Compound, Space group, System, Method, E_f [eV/atom], experiment
Ru2MgSc3, #123, -, r²SCAN, -0.5, -
AlB2-type plutonium diboride, -, -, PBE, -0.4, -
KBF4, F-43m, -, r²SCAN, -3.2, "KBF4 (Pnma): formation enthalpy = -1887 kJ/mol (single crystal, 298 K, reaction calorimetry)"
Pt2EuSi2, #129, -, r²SCAN, -1.1, -
ThP, Fm-3m, -, r²SCAN+rVV10, -1.7, "formation enthalpy = -361.3 kJ/mol (298 K, relative to white phosphorus)"
Ca3Si4, #15, -, r²SCAN, -0.5, "Ca3Si4 (P63/m): formation enthalpy = -284.2 kJ/mol (powder, 298 K, Knudsen effusion mass spectrometry and microbalance)"
UNiGa5, P4/mmm, -, r²SCAN, -0.4, -
V4Dy3LaO16, #115, -, r²SCAN, -3.3, -
Li4MoO5, P-1, -, r²SCAN, -2.3, -
K2SrTa2O7, I4/mmm, -, r²SCAN, -3.0, -
C14 Laves phase Ni3Mo2Si, -, -, r²SCAN, -0.3, -
PdLi2Cl6, #58, -, HSE06+D3, -1.2, -
2H-SiC, P63mc, -, r²SCAN+rVV10, -0.3, "SiC (cubic, beta, F-43m): formation enthalpy = -65.3 kJ/mol (298.15 K)"
CsLu2In3, I4/mmm, no spin, PBE, -0.2, -
YOBr, P4/nmm, -, HSE06+D3, -3.2, -
RhBa2, #63, -, PBE, -0.1, -
ThLi2Te3, #12, -, r²SCAN+rVV10, -1.2, -
SnRu2Th2C, #71, -, r²SCAN, -0.4, -
Ga7Hg2Cu7Cl32, #1, -, r²SCAN, -1.0, -
α-potassium tetrabromozincate, -, -, r²SCAN, -1.6, -
NiNdBN, #129, -, r²SCAN, -1.1, -
Tc2AcC2, #70, -, r²SCAN, -0.1, -
Y2LiCsO4, #160, -, r²SCAN, -3.0, -
Ir3Pa2Ba, #63, -, r²SCAN, -0.7, -
NbSr3LiO6, #167, -, r²SCAN, -3.0, -
Al3Pd, #62, -, r²SCAN, -0.5, -
BaNaP, #189, -, r²SCAN+rVV10, -1.0, -
pekovite (SrSi2B2O8), -, -, r²SCAN, -3.0, -
ThBi2O4S, #166, -, r²SCAN+rVV10, -2.2, -
CsKSi2H6, R-3m, -, PBE, -0.1, -
IrMgLi2, #225, -, r²SCAN, -0.1, -
Cu4SrBaSe4, #31, -, r²SCAN+rVV10, -1.0, -